Simulation summary

formula  space group  case  method  remark  result  experiment
monoclinic Mn1 O3 Pb1  C2/c  -  r2SCAN meta-GGA  -  largest atomic magnetic moment 2.42 Bohr magnetons; saturation magnetization 0.00 T; lowest energy among non-FM spin configurations, referenced to FM -57 meV per magnetic atom  -
hexagonal In3 Mg13  P-6m2  -  r2SCAN meta-GGA  -  formation energy per atom -0.08 eV per atom  -
triclinic Cu23 O24 Pd1  P-1  -  r²SCAN+U  -  net spin moment 0.06 μB/atom  -
orthorhombic Fe2 Ge7 Y3  Cmmm  -  r2SCAN meta-GGA  -  formation energy per atom -0.48 eV per atom  -
Mg5CdS6  C2/m  -  r²SCAN+rVV10  -  incompressibility 82 GPa  -
In24MoSi23O72  C2  -  r2SCAN meta-GGA  the magnetic order is undecided  net spin moment 0.02 μB/atom  -
tetragonal Ba1 La2 O5 Zn1  I4/mcm  -  r2SCAN meta-GGA  -  density 6.74 g/cm³; formation energy with respect to competing phases -18 meV per atom; cohesive energy Ec 5.91 eV per atom  -
(001) orthorhombic B2 C2 Mg1 surface  Pnnm  -  band alignment in G0W0 (on r²SCAN's bands)  -  G0W0 ionization potential 5.51 eV; EA (G0W0) 3.16 eV  -
lithium niobate-type MgGeO3  -  -  r2SCAN meta-GGA  -  mean atomic volume 9.4 Å^3/atom  MgGeO3 (C2/c): volume = 10.88 Å³/atom (293 K, diffraction)
orthorhombic Mg2 Se4 Sn1  Pnma  -  r2SCAN meta-GGA  -  calculated bandgap energy 1.89 eV  -
(110) thortveitite-type In2Ge2O7 surface  -  -  the study of adsorption in HSE06 (starting from r²SCAN's structures)  -  energy of adsorption of OH from the Heyd–Scuseria–Ernzerhof (HSE06) functional 2.06 eV  -
CuCoO2  P63/mmc  (11-20) surface, no spin  r²SCAN+U+rVV10  -  surface energy per unit area 2.07 J m-2  -